Calculated properties

## double perovskite GdBa₂SbO₆
DFT-r2SCAN results
volume: 15 Å³/atom

## Cr₂WV₂ (R3̄m)
DFT-r2SCAN results
volume: 13 Å³/atom

## TiZrSSe₃ (Pm)
rev-vdW-DF2 results
volume: 23 Å³/atom

## Sc2PdCu2 (I4/mmm)
DFT-PBEsol results
volume: 16 Å³/atom

## C₄N₅S₃ (P1̄), at 2 GPa
rVV10 results
volume: 13 Å³/atom
lab value: C4N5S3 (P-1) at ambient pressure: volume 13.91 Å³/atom (293 K, diffraction)

## FeRuSrP₂ (I4̄m2)
SCAN results
volume: 17 Å³/atom

## carbon dioxide (Pbcn), at 4 GPa
vdW-DF3-opt2 results
volume: 11 Å³/atom
lab value: CO2 (Pa-3) at ambient pressure: volume 14.82 Å³/atom (150 K, diffraction)

## NiCoTa (Cmcm)
DFT-r2SCAN results
volume: 13 Å³/atom

## C₁₄H₈Fe₂N₆O₄S₄ (P1̄), at 8 GPa
HSE06+D3 results
volume: 10 Å³/atom
lab value: C14H8Fe2N6O4S4 (P-1) at ambient pressure: volume 12.81 Å³/atom (273 K, diffraction)

## NaBa2Fe2N3 (C2/c)
DFT-PBEsol results
volume: 17 Å³/atom

## AlMn₃Ta₂ (P4/mmm)
DFT-PBEsol results
volume: 13 Å³/atom

## CrWO₆ (P4/nmm), at 10 GPa
DFT-r2SCAN results
volume: 13 Å³/atom

## SiSb₄Te₇ (P3̄m1), +2.4% biaxial strain in the (0001) plane
r2SCAN+rVV10 results
volume: 32 Å³/atom

## Ir₁₀VTa (Imm2), +1.2% biaxial strain in the (001) plane
PET-OMat-S (machine-learned potential) results
volume: 15 Å³/atom

## Sr₄TeSe₃ (Imma)
DFT-PBEsol results
volume: 31 Å³/atom

## CoLa₂MgC (P4/mmm), at 6 GPa
MACE-MPA-0 (machine-learned potential) results
volume: 20 Å³/atom

## CaGe2S3 (P-3m1)
SevenNet-0 (machine-learned potential) results
volume: 21 Å³/atom

## La₂NOCl (P3m1)
DFT-r2SCAN results
volume: 21 Å³/atom

## Pd₃Fe₅Cr₂ (P2/m)
DFT-PBEsol results
remark: doubtful
volume: 12 Å³/atom

## Ga₂CuNiPt₄ (P4/mmm)
DFT-PBEsol results
volume: 14 Å³/atom

## CrWV₆ (P4/mmm)
SevenNet-l3i5 (machine-learned potential) results
volume: 13 Å³/atom

## BiTlF₆ (R3̄)
DFT-PBEsol results
volume: 17 Å³/atom

## Mo₉Ta₃W₄ (Pm3̄m), +2.4% biaxial strain in the (110) plane
DFT-PBEsol results
volume: 16 Å³/atom

## bismuth thiochloride (P3m1)
r2SCAN+D3(BJ) results
volume: 28 Å³/atom
lab value: BiSCl (Pnma): volume 25.33 Å³/atom (diffraction)